Computed values

* Fe₇Sn₇F₃₄ (#12), in the Fe₇Pb₇F₃₄ lattice: LDA+U magnetic moment per atom 0.71 μ_B/atom
* Ti₄Ni₂Si₃Ge (#38): HSE06 DOS near E_F (about ±0.2 eV) 0.364 states/eV per atom
* Hf₂ZrO (#9): r²SCAN DOS near E_F (about ±0.2 eV) 0.304 states/eV per atom
* LuBrClI (#2), in the LaBrClI lattice: r²SCAN calculated energy band gap 2.87 eV
* CsCrTe2 (R3m): SCAN ΔE_f -0.73 eV atom⁻¹
* SnGeSSe (Pm), +2.25% shear strain between [100] and [001]: r²SCAN+rVV10 average nearest-neighbor distance 2.565 Å, shortest Se–neighbor distance in the first coordination shell 2.557 Å, longest Se bond length in the first coordination shell 3.471 Å
* CoSnAl₂ (#63): HSE06 ΔE_f -0.07 eV atom⁻¹
* Nb3CrN4 (R-3m): SCAN+rVV10 (remark: doubtful) magnetic moment per atom 0.28 μ_B/atom
* Ti₈V (#139): MACE-MPA-0 (machine-learned potential) ΔE_f 0.09 eV atom⁻¹
* chalcopyrite magnesium silicon nitride (#122), +2.4% (001) biaxial strain: WC calculated minimum vertical band gap 3.592 eV [experimental value: MgSiN2 (Pna21): smallest direct gap = 6.35 eV (film, optical transmittance)]
* Fe₄CoGa₅ (#123), +2% equibiaxial strain in (001), other strain components zero: SevenNet-l3i5 (machine-learned potential) E_strain 7.697 meV atom⁻¹, average in-plane stress (σ_xx + σ_yy)/2 (tensile > 0) 4.706 GPa
* TiFe₂In (#123), AFM ↑↓↑↓: WC DOS near E_F (about ±0.4 eV) 1.116 states/eV per atom, maximum site-projected spin moment 0.519 Bohr magnetons
* GaAl6P7 (R3m): PBEsol hole effective mass (harmonic mean over directions) 0.348 m_e
* Co₅In₂Ni (#160), -2% (101̄0) biaxial strain: PBEsol calculated energy band gap 0.00 eV
* MgZn6S6Se (R3m), at 1 GPa: r²SCAN hole effective mass (harmonic mean over directions) 0.469 m_e
* NiO (R-3m): PBEsol+SOC (remark: doubtful) hole effective mass (harmonic mean over directions) 0.911 m_e [experimental value: NiO (rocksalt, Fm-3m): hole mass = 6 m_e]
* MgCd₅ZnTe₇ (#160): LDA electron effective mass m* 0.06 m_e
* CdPb₄Se₃Te₂ (#8): LDA (remark: doubtful: it includes the strain energy of another functional's geometry) ΔE_f -0.42 eV atom⁻¹
* Sn2Ge3STe4 (C2/m): SevenNet-l3i5 (machine-learned potential) lowest q = 0 optical phonon frequency ν_opt (minus sign if imaginary) -99.21 1/cm
* MgZnHfO₄ (#74): MACE-MPA-0 (machine-learned potential) volume 11.9 A^3/atom
* Pb₂CdSnSe₄ (#166): r²SCAN+SOC (remark: doubtful: the gap is so narrow that the bands may be inverted) electron effective mass m* 0.12 m_e
* AuCu (Pm-3m), -1.2% biaxial strain in the (001) plane: CHGNet 0.3.0 (machine-learned potential) volume 14.9 A^3/atom [experimental value: unstrained AuCu (P4/mmm): volume = 14.39 Å³/atom (diffraction)]
* Pd₂GaS₃ (#8): r²SCAN mean bond length between the Pd site and its 4 nearest neighbours 2.420 Å
* Pd3Se2 (R32): optB86b-vdW volume 18.9 A^3/atom